DFT results

[r2SCANh] Cs2AgBiBr6 (Fm-3m): theoretical least direct gap = 3.29 eV; vs measured: Cs2AgBiBr6 (Fm-3m): smallest direct gap = 2.5 eV (film, optical absorption)
[an optimally tuned hybrid with spin-orbit coupling] orthorhombic Cs₂Hg₃S₄ (Ibam), on the r2SCAN+rVV10 structure: theoretical least direct gap = 3.36 eV; vs measured: band gap = 2.81 eV (direct)
[r2SCANh] orthorhombic AgNbO₃ (Pbcm): theoretical least direct gap = 3.01 eV; vs measured: optical gap = 2.8 eV (roughly, at an unstated temperature, by optical absorption, on a polycrystal)
[rev-vdW-DF2] rhombohedral Cs₄PbBr₆: theoretical least direct gap = 3.78 eV; vs measured: optical gap = 3.6 eV (powder, 295 K, diffuse reflectance)
[r2SCAN, corrected for spin-orbit coupling] orthorhombic Bi₆Cu₃S₁₀I (Pnma): theoretical least direct gap = 0.51 eV
[hybrid DFT (HSE06)] monoclinic Ag₃VO₄, on the r2SCAN structure: theoretical least direct gap = 2.45 eV
[PBE0] NaBa2Cu3S5 (C2/m): theoretical least direct gap = 2.91 eV
[B3LYP] rhombohedral CsYTe₃O₈ (R3̄), on the r2SCAN structure: theoretical least direct gap = 5.15 eV
[QSGW] monoclinic Tl₂Hg₃Se₄ (C2/c), on the r2SCAN+rVV10 structure: theoretical least direct gap = 2.26 eV; vs measured: optical gap = 1.57 eV (at an unstated temperature)
[RPBE] cubic LiH (Fm3̄m): theoretical least direct gap = 3.18 eV
[DD-r2SCANH with spin-orbit coupling] monoclinic KInSe₂ (C2/c), on the r2SCAN+rVV10 structure: theoretical least direct gap = 3.16 eV; vs measured: KInSe2 (C2/c): optical gap = 2.71 eV (at an unstated temperature, from a Tauc plot of absorption, on a film)
[r2SCAN0] hexagonal Hg₃AsS₄Br (P6₃mc): theoretical least direct gap = 3.53 eV
[r2SCAN+D3] trigonal ZrSeS (P3m1): theoretical least direct gap = 1.57 eV
[revTPSS] α-Na₂B₄O₇: theoretical least direct gap = 5.05 eV
[G0W0@r2SCAN] Cs2ZnGe3Se8 (P212121), on the r2SCAN+rVV10 structure: theoretical least direct gap = 2.84 eV; vs measured: band gap = 2.31 eV (orthorhombic)
[r2SCAN0] Mn5Si3O12 (Ia-3d): theoretical least direct gap = 3.99 eV
[G0W0@r2SCAN] orthorhombic LaGaO3 (Pnma), on the r2SCAN structure: theoretical least direct gap = 5.95 eV; vs measured: band gap = 4.4 eV
[HSE06+D3] tetragonal AgInS₂: theoretical least direct gap = 1.56 eV; vs measured: band gap = 1.9 eV (chalcopyrite, direct, at unspecified low temperature, electroreflectance)
[r2SCANh] In(OH)3 (R-3), on the r2SCAN structure: theoretical least direct gap = 4.54 eV; vs measured: In(OH)3 (Im-3): band gap = 5.17 eV
[B3LYP] chalcopyrite AgGaSe2 (I-42d), on the r2SCAN structure: theoretical least direct gap = 1.60 eV; vs measured: band gap = 1.8 eV (chalcopyrite, 298 K, direct)
[G0W0@r2SCAN] rhombohedral Ni₃TeO₆ (R3), on the r2SCAN+U structure: theoretical least direct gap = 2.82 eV; vs measured: band gap = 2.6 eV (single crystal, optical transmittance)
[QSGW with the vertex] RuIn3 (P42/mnm), on the r2SCAN structure: theoretical least direct gap = 0.82 eV
[hybrid DFT (HSE06)] tetragonal Ru₂Ge₃ (P4̄c2): theoretical least direct gap = 0.81 eV; vs measured: band gap = 0.34 eV (tetragonal high-temperature phase, high-temperature phase, gap derived from resistivity, resistivity vs temperature)
[r2SCANh] cubic ZnCo₂O₄ (Fd3̄m), on the r2SCAN+U structure: theoretical least direct gap = 3.18 eV; vs measured: ZnCo2O4 (Fd-3m): band gap = 1.3 eV (film, x-ray photoemission and absorption with optical spectroscopy)
[DFT (PBE)] K3Cr2P3S12 (P21/c) (remark: it relaxed far from the starting structure): theoretical least direct gap = 1.68 eV
[BEEF-vdW] orthorhombic PbVO₂(SeO₃)F (Pbca): theoretical least direct gap = 2.87 eV
[HSE06+D3] B1 LiF: theoretical least direct gap = 12.08 eV; vs measured: band gap = 13.7 eV (single crystal, optical absorption)
[r2SCAN0] NaBH4 (P42/nmc): theoretical least direct gap = 8.71 eV
[MS2] rock salt ScN: theoretical least direct gap = 1.19 eV; vs measured: smallest direct gap = 2.1 eV (rock-salt)
[revPBE] B3 AlAs: theoretical least direct gap = 1.75 eV; vs measured: smallest direct gap = 3.03 eV (zincblende, 300 K, excitonic gap, high impurity content, photoluminescence)
[HLE17] orthorhombic Ba₂GdInTe₅ (Cmc2₁), on the r2SCAN+rVV10 structure: theoretical least direct gap = 0.52 eV
[AM05] zircon-type HoPO₄ (remark: 4f levels left out): theoretical least direct gap = 6.16 eV